crystal  symmetry  system  measured  theory  remark  result
lithium iron(III) oxide  Pmc2$_{1}$  -  LiFeO2 (alloy, Fm-3m): formation enthalpy = -750.7 kJ/mol (solution calorimetry)  r²SCAN+U  -  heat of formation -1.93 eV/atom
OsHfAs  P$\bar{6}$2m  compare: mixture  band gap = 0 eV (C22 (Fe2P type), a metal, no gap)  PBEsol  -  DFT energy gap at the PBEsol level 0.00 eV
Ag$_{3}$PSe$_{4}$  Pmn2$_{1}$  -  -  r²SCAN+rVV10  -  cell volume per atom 23.8 Å³/atom
cadmium metaborate  C2/c  -  -  HSE06  -  heat of formation -2.12 eV/atom
NaCdMoF6  P-31c  -  -  r²SCAN+U  -  heat of formation -2.73 eV/atom
Ta$_{3}$MgH$_{6}$  P$\bar{3}$m1  -  -  r²SCAN  -  magnetization M 0.00 μB per atom
iron oxyfluoride  Cm  -  -  HSE06  -  cell volume per atom 11.1 Å³/atom
yttrium orthoaluminate  Pmc2$_{1}$  -  YAlO3 (orthorhombic, Pnma): density = 5.35 g/cm³ (single crystal, undoped)  r²SCAN  -  crystal density 5.39 g/cc; atomization energy per atom 6.81 eV/atom
LiNdSe2  I41/amd  -  -  r²SCAN+rVV10  -  cell volume per atom 25.1 Å³/atom
VAgRb$_{2}$Se$_{4}$  Fddd  -  -  r²SCAN  -  magnetization M 0.00 μB per atom
Cu$_{2}$SrAg$_{4}$O$_{8}$  I4/mmm  -  -  r²SCAN  -  heat of formation -0.68 eV/atom
AlCr$_{6}$V  P4/mmm  -  -  PBE  -  cell volume per atom 12.4 Å³/atom
Fe$_{5}$AsS$_{4}$  P4/n  -  -  r²SCAN+rVV10  -  cell volume per atom 18.6 Å³/atom
BaSrTi2O6  Fm-3m  -  Ba0.5Sr0.5TiO3 (alloy, Pm-3m): optical gap = 3.96 eV (film)  r²SCAN  -  calculated bandgap 2.21 eV
1T-vanadium(II) chloride  P$\bar{3}$m1  -  density = 3.09 g/cm³ (293 K), cohesive energy = 3.98 eV per atom (heats of formation)  r²SCAN+rVV10  -  crystal density 3.20 g/cc; decomposition energy (negative if stable) -192 meV per atom; atomization energy per atom 4.29 eV/atom
Cu$_{4}$NaS$_{4}$  C2/m  -  -  r²SCAN  -  heat of formation -0.43 eV/atom
LiZrRhPb  F-43m  temperature: 300, doping: 20  -  a constant relaxation time in r²SCAN with spin-orbit coupling  -  Seebeck coefficient at 300 K and an electron concentration of 10²⁰ cm⁻³ in the constant relaxation time approximation -321 μV K⁻¹; Seebeck coefficient at 300 K and a hole concentration of 10²⁰ cm⁻³ in the constant relaxation time approximation 314 μV K⁻¹
CrBr$_{2}$F$_{2}$  Cmmm  -  -  r²SCAN+rVV10  -  magnetization M 0.00 μB per atom
PbPtLi$_{2}$  R3m  -  -  r²SCAN  -  cell volume per atom 16.5 Å³/atom
Be$_{4}$CoCr  F$\bar{4}$3m  -  -  r²SCAN  -  compression modulus 164 GPa
MnFeBe4  F-43m  -  -  r²SCAN  -  largest site-resolved magnetic moment 2.66 μ_B; magnetization 0.87 T; magnitude of the spin polarisation P at the Fermi energy 1 %; energy change from FM to the most stable non-FM ordering 67 meV per magnetic atom
ordered Mg$_{0.5}$Cd$_{0.5}$Po  R3m  -  -  r²SCAN+rVV10  -  heat of formation -0.51 eV/atom
InCu$_{3}$PtTm  P6$_{3}$/mmc  -  -  r²SCAN  4f moments left out  magnetization M 0.00 μB per atom
Ba4Fe2O7  C2/m  -  -  r²SCAN+U  -  calculated bandgap 1.83 eV
CaGeI$_{4}$  C2/m  -  -  r²SCAN+rVV10  -  magnetization M 0.00 μB per atom
Fe4O3(PO4)2  P-1  -  -  PBE  -  calculated minimum direct band gap 1.17 eV
SrMo2O7  C2/c  -  -  r²SCAN  -  magnetization M 0.00 μB per atom
Ca2C2S  P4/nmm  -  -  HSE06  -  calculated bandgap 2.76 eV
AcLuS$_{3}$  Pnma  -  -  r²SCAN  -  calculated bandgap 1.05 eV
Na2LiAs  P63/mmc  -  -  r²SCANh  -  heat of formation -0.66 eV/atom
Sn$_{4}$Ru$_{4}$GdSb$_{2}$  I$\bar{4}$2m  -  -  r²SCAN  -  compression modulus 132 GPa
AgHf  P4/nmm  -  -  r²SCAN  -  shear modulus G 54 GPa; Young's modulus E 143 GPa